In experiments on BaTiS3 (quasi-1D hexagonal, P63cm), the band gap is 0.28 eV (optical absorption). With BLYP, we obtain for cubic barium titanium trisulfide (space group Pm-3m, No. 221) a calculated bandgap of 0.00 eV.
With PW91, we obtain for a Sc-on-W substitution (Sc_W) (site 1 of 3) in trigonal WSiC2 (space group P3m1, No. 156) (16.7% Sc) an electronic DOS in a window of about ±0.4 eV centered on the Fermi energy of 0.375 states/eV per atom.
With HSE06 hybrid DFT, we obtain for hexagonal ordered InGa0.5Al0.5O3 (space group P-6m2, No. 187) a calculated max. energy gap near E_F of 3.528 eV and a calculated occupied-unoccupied gap of 3.528 eV.
With PET-OMat-S (machine-learned potential), we obtain for a (11-20)-oriented surface of hexagonal Cs3HBr2 (space group P-6m2, No. 187) (4.9 Å film) a surface energy γ of 0.10 J m-2.
Calculations on a (11-20)-oriented surface of alpha-lithium aluminium oxide (5.6 Å film) with DFT (PBE) yield an ionisation energy of 6.03 eV.
Calculations on orthorhombic Hf4TaVNb2N8 (space group Fmm2, No. 42) with MACE-MPA-0 (machine-learned potential) yield a formation enthalpy of -1.42 eV/atom.
Calculations on the (010) surface of Al5PAs3Sb (space group Imm2) (8.2 Å film) with r2SCAN meta-GGA yield an ionisation energy of 5.23 eV.
Calculations on a (0001)-oriented slab of columbium carbide (about 9 Å thick, with In for the outermost Nb) with WC yield an electronic DOS in a window of about ±0.2 eV centered on the Fermi energy of 0.183 states/eV per atom.